## BaAlBO3F2 (P-62c)
r2SCAN meta-GGA results
unit-cell edge length a: 4.888 Å
c-axis length: 9.346 Å
experiment: a = 4.888, c = 9.403 Å (single crystal, 296 K, single-crystal X-ray diffraction)

## HfZr4O10 (I4/mmm, No. 139), yttrium substitutional on zirconium (Y_Zr) (site 1 of 2), 12.5% Y doping
GGA-PBEsol results
unit-cell edge length a: 3.592 Å
c-axis length: 25.48 Å
average of the 8 shortest interatomic distances from the doping site: 2.273 Å
atomic volume change ΔΩ/Ω_0: 1.639 %